{"compound": "mercury(II) sulfide", "space_group": "P6_3mc, hexagonal", "method": "PBEsol+D3(BJ)", "volume [Å³/atom]": 24.7, "measured": "HgS (F-43m): volume = 25.05 Å³/atom (diffraction)"}
{"compound": "B2 WMo", "space_group": "Pm-3m", "method": "CHGNet 0.3.0 (machine-learned potential)", "volume [Å³/atom]": 16.0}
{"compound": "cobalt(IV) oxide", "system": "two-dimensional (2D) nanosheet, in-plane uniaxial ε = +1.6%, ⊥ shortest lattice translation", "method": "r2SCAN", "electron affinity [eV]": 7.99}
{"compound": "TaW2ReS8", "space_group": "P2/m", "method": "r2SCAN+D3(BJ)", "formation energy [eV/atom]": -0.73}
{"compound": "La4YLuO9", "space_group": "Cm, monoclinic", "method": "rSCAN", "remark": "doubtful: it includes the strain energy of another functional's geometry", "formation energy [eV/atom]": -3.69}
{"compound": "Pb3HfTi2O9", "space_group": "Cmmm", "system": "at 6 GPa", "method": "CHGNet 0.3.0 (machine-learned potential)", "volume [Å³/atom]": 12.8}
{"compound": "ScInAlN3", "space_group": "P3m1, trigonal", "system": "-1% equibiaxial strain in (0001)", "method": "PBEsol", "lattice constant a [Å]": 3.091, "lattice constant c [Å]": 7.646, "density [g/cm³]": 6.006, "mean distance to the nearest neighbour [Å]": 2.159, "shortest distance from Sc to its first shell of neighbours [Å]": 2.193, "longest distance from Sc to its first shell of neighbours [Å]": 2.209}
{"compound": "Mn2PCl", "space_group": "P-6m2, hexagonal", "method": "MACE-MPA-0 (machine-learned potential)", "shear modulus (Hill average) [GPa]": 12.02, "Young's modulus (Hill average) [GPa]": 33.23}
{"compound": "CoNi3Si4", "space_group": "R3, rhombohedral", "system": "-1% equibiaxial strain in (0001)", "method": "PBEsol", "strain normal to the (0001) plane [%]": 0.938}
{"compound": "Ge2SbGaS5", "space_group": "P3m1, trigonal", "method": "rev-vdW-DF2", "volume [Å³/atom]": 20.7}
{"compound": "InGaTe2", "space_group": "Pmn21", "method": "PBEsol", "density [g/cm³]": 6.735, "mean distance to the nearest neighbour [Å]": 2.754, "lattice constant a [Å]": 4.267, "lattice constant b [Å]": 4.388, "lattice constant c [Å]": 11.58, "mean distance from the Te site to its 3 nearest neighbours [Å]": 2.884}
{"compound": "ordered Cs0.5Li0.5Cl0.5Br0.5", "space_group": "R3m, rhombohedral", "system": "at p = 1 GPa", "method": "PBE", "remark": "doubtful", "hole mass (harmonic mean over directions) [m_e]": 1.350}